{"compound": "Ba2CoNbO6", "space_group": "Fm-3m", "system": "without spin polarization", "method": "r2SCAN+U", "formation enthalpy [eV/atom]": -2.7}
{"compound": "Ba2Mn3CuSb4", "space_group": "I-42d", "method": "PBE", "formation enthalpy [eV/atom]": -0.4}
{"compound": "C4TiV4", "space_group": "I4/m", "method": "r2SCAN", "volumetric mass density [g/cm³]": 5.47, "decomposition energy (negative if stable) [meV atom⁻¹]": 31, "atomization energy per atom [eV/atom]": 6.67, "density of states at the Fermi energy [per eV per atom]": 0.57}
{"compound": "Be2F6Mn", "space_group": "I-42m", "method": "the learned potential PET-OMATPES, at its own relaxed structure and not DFT's", "volume V from ML-potential-only geometry optimization [A^3/atom]": 21.14, "E_form (relaxed and evaluated with an ML potential) [eV/atom]": -3.221, "energy above the hull after geometry optimization with a machine-learning force field alone [meV atom⁻¹]": 96}
{"compound": "alpha-bismuth triborate", "space_group": "C2", "method": "HSE06", "calculated electronic band gap [eV]": 4.9, "observed": "band gap 4.55 eV (single crystal)"}
{"compound": "K2TlCl3", "space_group": "Cmmm", "method": "r2SCAN", "electronic contribution to the dielectric constant from r2SCAN": 3.25}
{"compound": "CoTaTe2", "space_group": "P2_1/c", "method": "r2SCAN", "site magnetic moment (max.) [μB]": 1.11, "saturation magnetisation μ_0M_s [T]": 0.00, "spin polarization ratio at the Fermi energy (absolute value) [%]": 0.0, "min(E_non-FM) − EFM [meV per magnetic atom]": -29}
{"compound": "F3InV", "space_group": "R-3", "method": "r2SCAN+U", "volumetric mass density [g/cm³]": 4.20, "decomposition energy (negative if stable) [meV atom⁻¹]": 37}
{"compound": "HfNO3Ta", "space_group": "P2_1", "method": "an optimally tuned hybrid with spin-orbit coupling", "calculated electronic band gap [eV]": 4.2, "observed": "Ta0.5Hf0.5N0.5O1.5 (alloy, P21/c): band gap 2.27 eV (diffuse reflectance)"}
{"compound": "CuInMnSe3", "space_group": "Cm", "method": "r2SCAN", "volumetric mass density [g/cm³]": 5.27, "decomposition energy (negative if stable) [meV atom⁻¹]": 16, "atomization energy per atom [eV/atom]": 3.52}
{"compound": "Ag15Mn2O3", "space_group": "C2/m", "method": "r2SCAN", "site magnetic moment (max.) [μB]": 3.45, "saturation magnetisation μ_0M_s [T]": 0.00, "spin polarization ratio at the Fermi energy (absolute value) [%]": 0.0, "min(E_non-FM) − EFM [meV per magnetic atom]": -101}
{"compound": "Li2Pd2Sn", "space_group": "R-3m", "method": "r2SCAN", "formation enthalpy [eV/atom]": -0.6}